rev-vdW-DF2 gives Ge3Ga2Te6 [R3m, #160] (-1% biaxial strain parallel to (0001)) a V/N of 27.1 Å³ per atom.
PET-MAD-S 1.6 (machine-learned potential) predicts that Zr2Pb2N3Cl3 [Pmm2, #25] (remark: doubtful: it relaxed to a cell whose proportions differ from the given one's by over 8%) has a V/N of 20.3 Å³ per atom.
optB88-vdW gives TiO2 (titanium(IV) oxide) [P6222, #180] (P = 6 GPa) a V/N of 18.3 Å³ per atom. As measured, TiO2 (P42/mnm) at ambient pressure has a volume of 10.41 Å³/atom (diffraction).
GGA-PBE gives ZrHfC2 [R-3m, #166] (-2% biaxial strain parallel to (0001)) a V/N of 12.3 Å³ per atom.
GGA-PBE gives SnGeSi2O8 [R3m] a V/N of 20.9 Å³ per atom.
GGA-PBE gives Hf2Au [I4/mmm] (+0.75% biaxial strain in the (001) plane) a V/N of 20.7 Å³ per atom. When unstrained Hf2Au (I4/mmm) is measured, the volume is 20.19 Å³/atom (diffraction).
non-SCC DFTB (tight binding) gives α-cristobalite SiO2 [P41212] (-0.5% uniaxial strain along [001]) a V/N of 13.4 Å³ per atom. Experiment gives unstrained SiO2 (P41212) a volume of 14.36 Å³/atom (301 K, diffraction).
GGA-PBEsol gives Zn4MgTe5 [R3m, #160] a V/N of 28.9 Å³ per atom.
GGA-PBEsol predicts that TiWSi2 [Pmm2, #25] (+1% biaxial strain parallel to (001)) has a V/N of 14.5 Å³ per atom.
PET-OMat-S (machine-learned potential) gives Ag4CuNiSn2 [Pm] (-2.4% biaxial strain in the (010) plane) a V/N of 17.2 Å³ per atom.
r²SCAN gives C15 HfZn2 [Fd-3m] a V/N of 16.1 Å³ per atom. In experiments on it, the volume is 16.34 Å³/atom (diffraction).
MACE-MPA-0 (machine-learned potential) predicts that Ta3Nb3CN2 [P3m1] (-1.5% biaxial strain in the (0001) plane) has a V/N of 13.3 Å³ per atom.